| Crystal | Symmetry | Case | Functional | Remark | Result | lab value |
|---|---|---|---|---|---|---|
| Pd2AgSn | P-6m2 | on the lattice of Au2AgSn | r²SCAN+rVV10+SOC | - | D(E) averaged from about 0.2 eV below to about 0.2 eV above EF 0.343 states/eV per atom; mean Fermi speed 6.998 10⁵ m/s | - |
| AlRu2Si | P4/mmm, No. 123 | - | WC | doubtful: it includes the strain energy of another functional's geometry | formation energy referenced to the Pm-3m phases of RuAl and RuSi -55.41 meV per atom | - |
| Cu3ZnBe2 | P-3m1, No. 164 | - | PBEsol | - | E_f -0.1 eV atom⁻¹ | - |
| β-cristobalite silica | I-42d, No. 122 | (001) in-plane biaxial strain of -1.5% | r²SCAN | - | length of lattice vector a 4.890 Å; lattice constant c 7.363 Å; density ρ 2.267 g/cm3; mean nearest-neighbour distance 1.613 Å; shortest Si–neighbor distance in the first coordination shell 1.613 Å; maximum distance from Si to its first-shell neighbors 1.613 Å | unstrained SiO2 (hexagonal quartz-like): density 2.65 g/cm³; unstrained SiO2 (β-cristobalite, I-42d): a = 5.07, c = 7.17 Å |
| tantalum | Im-3m, No. 229 | - | r²SCAN | - | D(E) averaged from about 0.2 eV below to about 0.2 eV above EF 1.252 states/eV per atom; mean Fermi speed 6.193 10⁵ m/s; direction-averaged ωp 8.869 eV; ρ0λ averaged over transport directions 4.319 10⁻¹⁶ Ω m² | plasma energy 7.2 eV (295 K, Drude fit) |
| platinum | Fm-3m, No. 225 | (001) in-plane biaxial strain of +1.5% | LDA | - | in-plane ρλ product 3.524 10⁻¹⁶ Ω m²; ρλ figure of merit for c-axis transport 3.423 10⁻¹⁶ Ω m² | - |
| w-boron nitride | P63mc, No. 186 | -3.6% biaxial (10-10) strain at constant perpendicular cell length | PET-OMat-S (machine-learned potential) | - | strain energy per atom 53.50 meV per atom; ⟨σ∥⟩ (tension positive) -43.26 GPa | - |
| epsilon-titanium hydride | - | - | PET-OMAD-S (machine-learned potential) | - | volume 7 A^3/atom | volume 7.25 Å³/atom (diffraction) |